When Ca2Ta2O7 in Fd-3m (+1.6% uniaxial strain along [111], other dimensions held) is calculated with r²SCAN, the m_h* (harmonic average over directions) is 1.751 m_e, the strain-induced change in total energy is 2.965 meV atom⁻¹ and the σ_uniaxial (tensile > 0) is 4.985 GPa. When orthorhombic Zn3SeTe2 in C222, No. 21 is calculated with HSE, the volume per atom is 24.3 A^3/atom. We ran evGW0@r²SCAN on monoclinic Ge2Bi2Se5 in Cm, No. 8 and found that its theoretical minimum direct band gap is 0.675 eV. We ran r²SCAN on trigonal CsK2I3 in P-3m1, No. 164 and found that its theoretical minimum direct band gap is 4.447 eV. We ran r²SCAN on rhombohedral RuIr2AgCu4 in R-3m, No. 166 and found that its density of states within about 0.2 eV of the Fermi energy is 1.146 states/eV per atom. When monoclinic C2H5N3S3 in Cc, No. 9 is calculated with HSE06+D3, the theoretical minimum direct band gap is 2.744 eV. When tetragonal V4Fe5Ga in P4/mmm, No. 123 is calculated with r²SCAN (remark: doubtful), the density of states within about 0.2 eV of the Fermi energy is 0.952 states/eV per atom, the spin polarisation in the vicinity of the Fermi level is -9.84 % and the highest spin moment of any atom is 2.443 μ_B. We ran r²SCAN on cubic K2NaUCl6 in Fm-3m, No. 225 and found that its magnetization M is 0.30 μB/atom. When Fe4PtNi5 in C2/m is calculated with EAM (force field), the Hill shear modulus is 54.54 GPa, the polycrystalline Young's modulus (Hill) is 146.9 GPa, the Poisson's ratio (Voigt–Reuss–Hill average) is 0.347, the longitudinal wave velocity of the polycrystalline aggregate is 4.723 km/s, the polycrystalline shear wave velocity is 2.287 km/s and the Debye characteristic temperature from elastic data is 340.6 K. We ran HSE on AcAgTeO6 in P312 (remark: doubtful: a missing or small moment may come from starting with too little spin, or none) and found that its theoretical VBM–CBM gap is 0.00 eV. When cubic W3Pt in Pm-3n, No. 223 (on the lattice of Cr3Pt) is calculated with GGA-PBEsol, the density of states within about 0.2 eV of the Fermi energy is 0.638 states/eV per atom. When monoclinic Al2TeS4 in C2/m, No. 12 is calculated with LDA, the theoretical VBM–CBM gap is 1.38 eV. We ran r²SCAN on tetragonal Ti4Mn3Pd in P4/mmm, No. 123 (+1.6% uniaxial strain along [110]) (remark: doubtful) and found that its theoretical VBM–CBM gap is 0.00 eV. When tetragonal Ta3Pd2 in I4/mmm, No. 139 is calculated with r²SCAN, the lattice constant a is 3.289 Å, the c-axis length is 15.49 Å, the mass per unit volume is 14.98 g/cm^3, the mean nearest-neighbor separation is 2.746 Å, the shortest center-to-vertex distance in the Pd coordination polyhedron is 2.717 Å and the maximum distance from Pd to its first-shell neighbors is 3.289 Å. When monoclinic Mo2As3 in C2/m, No. 12 (+1.6% biaxial strain in the (001) plane, other dimensions held) is calculated with r²SCAN, the mean nearest-neighbor separation is 2.523 Å, the shortest center-to-vertex distance in the Mo coordination polyhedron is 2.527 Å and the maximum distance from Mo to its first-shell neighbors is 3.326 Å. When B1 ScSe (-4.5% biaxial strain in the (111) plane) is calculated with HSE, the volume per atom is 19.5 A^3/atom. When unstrained ScSe (Fm-3m) is measured, the volume is 20.09 Å³/atom (diffraction).